orthorhombic CaPbTi$_2$O$_6$ [Pmm2, #25]
functional: DFT (PBEsol)
remark: doubtful
electron effective mass: 0.96 m_0

hexagonal TiCu [P$\bar{6}$m2, #187], at 10 GPa
functional: DFT (PBE)
DOS within ~0.2 eV of E$_F$: 0.943 states/eV per atom
average band velocity magnitude at E$_F$: 3.197 10⁵ m/s

orthorhombic ordered Ba$_{0.5}$Sr$_{0.5}$HfO$_3$ [Imm2, #44], at 5 GPa
functional: HSE06+D3(BJ)-ATM
calculated lowest direct bandgap: 5.618 eV

orthorhombic NiCrO$_4$ [Cmcm, #63], +1% [100] uniaxial strain
functional: CHGNet 0.3.0 (machine-learned potential)
mean atomic volume: 12 Å³ per atom
measured: unstrained NiCrO4 (Cmcm): volume = 11.51 Å³/atom (diffraction)